Calculated properties

| formula | symmetry | case | lab value | theory | remark | result |
|---|---|---|---|---|---|---|
| Fe3Al2Ge | P-3m1 | - | - | DFT (PBEsol) | - | density 7.143 g/cm^3; average distance from each atom to its closest neighbor 2.436 Å; lattice constant a 4.009 Å; length of lattice vector c 4.913 Å; average distance from the Ge site to its 8 nearest neighbors 2.442 Å |
| ordered Hf0.5Zr0.5O2 | Cmmm | - | - | HSE06 hybrid DFT | - | computed minimum vertical band gap 5.339 eV; Voigt–Reuss–Hill shear modulus 107.8 GPa; isotropic Young's modulus in the Voigt–Reuss–Hill (VRH) scheme 278.9 GPa; ν (Hill average) 0.294; speed of sound (longitudinal, polycrystalline) 7.089 km s⁻¹; S-wave velocity of the polycrystalline material 3.830 km s⁻¹ |
| C2H7N3O2 | P-1 | - | - | r2SCAN+D3(BJ) | doubtful: two programs disagree under rVV10 | orientationally averaged effective hole mass (harmonic average) 3.454 m0 |
| Pb2HgSe2Cl2 | C2/m | - | - | DFT (PBEsol) | - | m_e* 0.44 m0 |
| ScCr2Ge2 | I4/mmm | (001) biaxial strain, ε = -1% | - | HSEsol | - | near-Fermi-level density of states (DOS, window half-width ≈ 0.2 eV) 0.252 states/eV per atom; largest single-site spin moment (m_max) 3.445 Bohr magnetons; elastic strain energy 1.936 meV atom⁻¹; average in-plane stress (tensile positive) -1.898 GPa |
| Nb4Cr | I4/m | - | - | PET-OMat-S (machine-learned potential) | - | formation enthalpy 0.08 eV atom⁻¹ |
| Hf2Pd3Si4 | P-3m1 | on the lattice of Hf2Ni3Si4 | - | r2SCAN meta-GGA | - | power reflection coefficient at 589 nm 41.47 %; index of refraction at 589 nm 2.965; 589 nm extinction coefficient 2.131; index of refraction at 193 nm 1.671; 193 nm extinction coefficient 2.069 |
| BaBi2O6 | P-31m | - | - | DFT (PBEsol) | - | second-order elastic constant C33 79.57 GPa; second-order elastic constant C44 29.35 GPa; ν (Hill average) 0.319; speed of sound (longitudinal, polycrystalline) 4.084 km s⁻¹; S-wave velocity of the polycrystalline material 2.105 km s⁻¹; elastic-constant Debye temperature T_D 271.2 K |
| RbBrF2 | R-3m | - | - | DFT (PBEsol) | - | lowest optical phonon frequency at Γ (imaginary shown as negative) 66.56 1/cm; ε_∞ (isotropic average) 2.178; static refractive index n(0) averaged over directions 1.476; birefringence n_∥ − n_⊥ relative to the optic axis 0.201 |
| Hg2PoTe | P4/mmm | +3% strain along the [110] axis, no transverse cell relaxation | - | HSE06 hybrid DFT | - | near-Fermi-level density of states (DOS, window half-width ≈ 0.2 eV) 0.487 states/eV per atom; avg. Fermi velocity v_F 7.568 10⁵ m/s; longitudinal stress in uniaxial tension (+) or compression (−) 2.364 GPa |
| MgV2O4 | Cmcm | - | MgV2O4 (Fd-3m): volume 10.66 Å³/atom (diffraction) | r2SCAN meta-GGA | - | atomic volume 9.6 A^3/atom |
| Hf4TaN4 | I4/m | - | - | HSE06 hybrid DFT | - | near-Fermi-level density of states (DOS, window half-width ≈ 0.2 eV) 0.210 states/eV per atom |
| URh2Sn2 | I4/mmm | - | - | HISS | not the ground state | near-Fermi-level density of states (DOS, window half-width ≈ 0.4 eV) 0.324 states/eV per atom; largest single-site spin moment (m_max) 2.913 Bohr magnetons |
| IrCoAl2 | P4/mmm | (001) biaxial strain, ε = +1% | - | DFT (PBEsol) | - | net magnetic moment μ 0.05 Bohr magnetons per atom |
| Pb4H6Cl10Si4 | P-1 | at 1.5 GPa | - | HISS | - | computed minimum vertical band gap 2.951 eV |
| ZnSnGePAs | P1 | (001) biaxial strain, ε = +2% | - | optB88-vdW | - | near-Fermi-level density of states (DOS, window half-width ≈ 0.2 eV) 0.034 states/eV per atom |
| C17H15PO4 | P1 | - | - | r2SCAN+D3(BJ)-ATM | doubtful: the cell isn't fully relaxed | computed minimum vertical band gap 3.179 eV |
| Sn3SeTe2 | P-3m1 | in the Ge3SeTe2 lattice | - | r2SCAN+rVV10 | doubtful: differences from other cells or methods may come from unequal k-meshes, smearings or other settings | Voigt–Reuss–Hill shear modulus 33.79 GPa; isotropic Young's modulus in the Voigt–Reuss–Hill (VRH) scheme 90.12 GPa |
| ZrTiTe4 | P2/m | -2% uniaxial strain along [001] | ZrTiTe4 (P2/m): c = 6.55 Å (X-ray diffraction, on the paper's own axes) | r2SCAN+D3(BJ) | - | lattice constant a 6.626 Å; b-axis length 3.904 Å; length of lattice vector c 6.603 Å; density 6.314 g/cm^3; average distance from each atom to its closest neighbor 2.799 Å; shortest bond length from Ti to its first coordination sphere 2.787 Å |
| CeNi2Si2 | I4/mmm | - | - | DFT-LDA | - | near-Fermi-level density of states (DOS, window half-width ≈ 0.2 eV) 1.137 states/eV per atom |
| Lu3ScGe4 | Cm | (010) biaxial strain, ε = +1% | - | rev-vdW-DF2 | - | near-Fermi-level density of states (DOS, window half-width ≈ 0.2 eV) 0.455 states/eV per atom |
| Ba2SrPbS4 | P2/m | - | - | r2SCAN meta-GGA | - | average distance from the Pb site to its 6 nearest neighbors 3.061 Å |
| Hf2ZrNiSi4 | Pmm2 | - | - | MS-PBEl | doubtful: it includes the strain energy of another functional's geometry | formation enthalpy -0.43 eV atom⁻¹ |
| CdCu3O4 | R-3m | - | - | DFT (PBEsol) | - | atomic volume 10.0 A^3/atom |